[DFT (r2SCAN)] Co3In (space group P63/mmc): largest atom-resolved magnetic moment = 2.11 μB, μ_0M_s = 1.09 T, abs(P(EF)) = 27 %, lowest energy among non-FM spin configurations, referenced to FM = 41 meV per magnetic atom
[DFT (r2SCAN)] PdTiF6 (space group Fm-3m): largest atom-resolved magnetic moment = 1.46 μB, μ_0M_s = 0.00 T, lowest energy among non-FM spin configurations, referenced to FM = -18 meV per magnetic atom
[r2SCAN+rVV10] Mn5CoP5 (space group Cmc21) (remark: the magnetic order is undecided): largest atom-resolved magnetic moment = 3.40 μB, μ_0M_s = 0.00 T, abs(P(EF)) = 0.00 %, lowest energy among non-FM spin configurations, referenced to FM = -81.6 meV per magnetic atom
[r2SCAN+U] Ag2MoO5 (space group I41/a): largest atom-resolved magnetic moment = 0.35 μB, μ_0M_s = 0.00 T, lowest energy among non-FM spin configurations, referenced to FM = -18 meV per magnetic atom
[DFT (r2SCAN)] MnCoB2 (space group Pmc21): largest atom-resolved magnetic moment = 2.19 μB, μ_0M_s = 0.84 T, abs(P(EF)) = 49 %, lowest energy among non-FM spin configurations, referenced to FM = 48 meV per magnetic atom [experiment: Co0.5Mn0.5B (alloy, Pnma): saturation moment per atom 0.4245 μB (VSM)]
[DFT (r2SCAN)] CaMgFeTe3 (space group P4mm): largest atom-resolved magnetic moment = 3.33 μB, μ_0M_s = 0.00 T, lowest energy among non-FM spin configurations, referenced to FM = -68 meV per magnetic atom
[DFT (r2SCAN)] LiMnSe2 (space group Fd-3m): largest atom-resolved magnetic moment = 4.01 μB, μ_0M_s = 0.62 T, abs(P(EF)) = 100 %, lowest energy among non-FM spin configurations, referenced to FM = 33 meV per magnetic atom
[r2SCAN+rVV10] MgCr2ZrTe5 (space group P63mc) (remark: the magnetic order is undecided): largest atom-resolved magnetic moment = 3.85 μB, μ_0M_s = 0.37 T, abs(P(EF)) = 64 %, lowest energy among non-FM spin configurations, referenced to FM = 3 meV per magnetic atom
[r2SCAN+rVV10] Co3In2P4 (space group P21/m) (remark: the magnetic order is undecided): largest atom-resolved magnetic moment = 0.19 μB, μ_0M_s = 0.03 T, abs(P(EF)) = 30 %, lowest energy among non-FM spin configurations, referenced to FM = 3 meV per magnetic atom
[r2SCAN+U] RuVO4 (space group Cc) (remark: the magnetic order is undecided): largest atom-resolved magnetic moment = 0.53 μB, μ_0M_s = 0.00 T, abs(P(EF)) = 0.00 %, lowest energy among non-FM spin configurations, referenced to FM = -2.7 meV per magnetic atom
[r2SCAN+rVV10] LaVS4 (space group P-1): largest atom-resolved magnetic moment = 1.66 μB, lowest energy among non-FM spin configurations, referenced to FM = -8 meV per magnetic atom
[DFT (r2SCAN)] CaZr5C3 (space group P21/m) (remark: the magnetic order is undecided): largest atom-resolved magnetic moment = 0.10 μB, μ_0M_s = 0.01 T, abs(P(EF)) = 3 %
[r2SCAN+U] Ni2ZrO4 (space group Pc) (remark: the magnetic order is undecided): largest atom-resolved magnetic moment = 1.66 μB, μ_0M_s = 0.13 T, lowest energy among non-FM spin configurations, referenced to FM = -93 meV per magnetic atom
[r2SCAN+rVV10] AgCrVSe4 (space group Imma): largest atom-resolved magnetic moment = 2.93 μB, μ_0M_s = 0.33 T, abs(P(EF)) = 57 %, lowest energy among non-FM spin configurations, referenced to FM = 44 meV per magnetic atom
[r2SCAN+rVV10] Hf2VN4 (space group P63/mmc) (remark: the magnetic order is undecided): largest atom-resolved magnetic moment = 0.79 μB, μ_0M_s = 0.13 T, abs(P(EF)) = 87 %, lowest energy among non-FM spin configurations, referenced to FM = 2 meV per magnetic atom
[DFT (PBEsol)] LaFeGa2Al4 (space group P4/mmm): largest atom-resolved magnetic moment = 0.84 μB, μ_0M_s = 0.00 T, abs(P(EF)) = 0.00 %, lowest energy among non-FM spin configurations, referenced to FM = -17 meV per magnetic atom